r2SCAN predicts that Mg2GeSe4 in Fd-3m (at 1.5 GPa) has a volume of 22.5 Å3/atom.
PBEsol on HSE06 bands+SOC predicts that B2NP in I-42d (-2.4% (001) biaxial strain) (remark: doubtful) has a 300 K electron mobility averaged within the strain plane of 769.6 cm²/(V s) and a hole mobility μh normal to the plane of strain at room temperature of 342.6 cm²/(V s).
WC gives Ta5Pt in Cmmm a DOS within ~0.2 eV of EF of 0.763 states/eV per atom.
EAM (force field) predicts that Ti3Cu4 in I4/mmm (+2% (001) biaxial strain) has a volume of 14.6 Å3/atom. As measured, unstrained Ti3Cu4 (I4/mmm) has a volume of 13.86 Å³/atom (diffraction).